DFT results

Pd₆UY (P4/mmm, No. 123) | r2SCAN | atomic volume: 17.4 Å³/atom
Bi₂Ni₃Se₂ (R-3m, No. 166) | r2SCAN+rVV10 | atomic volume: 18.6 Å³/atom [experimental value: Bi2Ni3Se2 (C2/m): volume = 19.37 Å³/atom (diffraction)]
Ti₅Te₈ (C2/m, No. 12) | r2SCAN | atomic volume: 26.3 Å³/atom
Ti₈PbCa₇Te₈O₄₈ (P312, No. 149) | r2SCANh | atomic volume: 12.9 Å³/atom